Simulation summary

As₂CsHg₂Rb (P3̄m1)
functional: PBE0
remark: doubtful: the k-mesh, or the interpolation on it, may be too coarse
calculated band gap: 0.45 eV

Cr₂V (I4/mmm)
functional: LDA
lowest optical-branch frequency at the BZ center (negative for an imaginary mode): 251.4 cm-1

BaLi₄P₂ (R3̄m)
functional: r²SCAN
calculated smallest valence-to-conduction band gap at the same k-point: 1.707 eV

Mo₄W₅ (C2/m)
functional: BEEF-vdW
DOS within ~0.2 eV of E_F: 0.510 states/eV per atom

TaIr (P4/mmm)
functional: r²SCAN
remark: without LO-TO splitting
highest optical phonon frequency at Γ: 177 cm-1

Hf3ScPd2Au6 (I4mm)
functional: r²SCAN
enthalpy of formation: -0.77 eV per atom

GeNiSc (P6₃mc), on the lattice of ScNiSn
functional: GGA-PBEsol
DOS within ~0.2 eV of E_F: 0.758 states/eV per atom
isotropically averaged Drude plasma energy: 3.891 eV
intraband plasma frequency ω_p (E ∥ ab): 3.486 eV
intraband plasma frequency ω_p (E ∥ c): 4.596 eV
ρ_0λ averaged over transport directions: 11.91 10⁻¹⁶ Ω m²
basal-plane ρλ: 16.68 10⁻¹⁶ Ω m²

F₆NiPt (R3̄), +1.5% biaxial strain in the (10-10) plane
functional: WC
net spin moment: 0.25 μB/atom
lab value: unstrained F6NiPt (LiSbF6 type, R-3): saturation moment per atom = 0.136 μB (4.2 K, magnetization vs 1/H)

C₄MoRuTi₂ (P2/m)
functional: LAK
remark: doubtful: it includes the strain energy of another functional's geometry
enthalpy of formation: -0.28 eV per atom

MoNb₂ (I4/mmm)
functional: r²SCAN
lattice constant a: 3.230 angstrom
lattice constant c: 9.840 angstrom
crystal density: 9.112 g/cm3
mean NN distance: 2.777 angstrom

In (Pm-3n)
functional: HSE
atomic volume: 27.4 Å³/atom
lab value: In (I4/mmm): volume = 26.02 Å³/atom (diffraction)

AsBaMn (P4/nmm)
functional: rVV10
net spin moment: 0.62 μB/atom